Computed values

Compound  Symmetry  Case  Method  Remark  Result  experiment
Ti4CuZn  P4/mmm  -  DFT (r2SCAN)  -  density of states within about 0.2 eV of the Fermi energy 0.744 states/eV per atom  -
ScAlN2  P4/nmm, #129  -  PET-OMAD-S (machine-learned potential)  without LO-TO splitting  highest-frequency Γ mode without LO–TO splitting 765 cm-1  -
In4AlAs4Sb  R3m, #160  +0.75% [1-100]/[11-20] shear strain  DFT (PBEsol)  -  E(ε) − E(0) 0.137 meV per atom; τ_shear 0.215 GPa  -
A15 Nb3In  -  under biaxial strain of -0.5% in the (110) plane  DFT (r2SCAN)  -  density of states within about 0.2 eV of the Fermi energy 1.443 states/eV per atom; E(ε) − E(0) -0.106 meV per atom; average of the two in-plane principal stresses (tension taken as positive) 0.310 GPa  -
Au3BiS4  I-42m, #121  -  PBEsol+D3  doubtful: it includes the strain energy of another functional's geometry  formation energy 0.04 eV/atom  -
Ti4ZnInO2  P-6m2, #187  +2.4% equibiaxial strain in (10-10), other strain components zero  DFT (r2SCAN)  -  density of states within about 0.2 eV of the Fermi energy 0.701 states/eV per atom; E(ε) − E(0) 16.20 meV per atom; average of the two in-plane principal stresses (tension taken as positive) 7.526 GPa  -
GaAlAs2  P3m1, #156  under biaxial strain of +1.5% in the (0001) plane  DFT (PBEsol)  -  E(ε) − E(0) 4.886 meV per atom; average of the two in-plane principal stresses (tension taken as positive) 2.316 GPa  -
Ta4ON  I-4m2, #119  lattice parameters set to Ta4CN values  r²SCAN+rVV10  -  density of states within about 0.2 eV of the Fermi energy 0.411 states/eV per atom  -
Tl4Au4Se2TeS  Imm2, #44  -  DFT (LDA)  -  formation energy -0.11 eV/atom  -
Y2TeH4  R-3m, #166  -  DFT (PBEsol)  doubtful  average electron effective mass 0.56 m_0  -
magnesium boron nitride  P4/mmm, #123  -  DFT (r2SCAN)  doubtful  c-axis lattice thermal conductivity at 300 K 12.90 W/mK  -
GaAl2N3  P4/nmm, #129  -  hybrid DFT (HSE06)  -  computed Eg^dir 3.872 eV  GaAl2N3 (alloy, P63mc): band gap 4.87 eV (film, optical transmittance and reflectance)
CaPd2PAs  I4mm, #107  -  DFT (PBEsol)  -  basal-plane ρλ 16.20 10⁻¹⁶ Ω m²; ρλ product along [001] 9.920 10⁻¹⁶ Ω m²; ν_VRH 0.340; speed of sound (longitudinal, polycrystalline) 4.914 km s⁻¹; S-wave velocity of the polycrystalline material 2.417 km s⁻¹; θD from elastic constants 312.1 K  -
monoclinic nickel tungstate  -  -  HISS  not the ground state; without LO-TO splitting  highest-frequency Γ mode without LO–TO splitting 952 cm-1  highest zone-centre phonon 891 cm⁻¹ (wolframite, monoclinic, powder, Raman)
BaSb2B2O7  R32, #155  -  SevenNet-l3i5+D3(BJ) (machine-learned potential)  -  formation energy -2.18 eV/atom  -
MnPt2Ga  P4/mmm, #123  -  hybrid DFT (HSE06)  not the ground state  cell volume per atom 14.9 Å^3/atom  -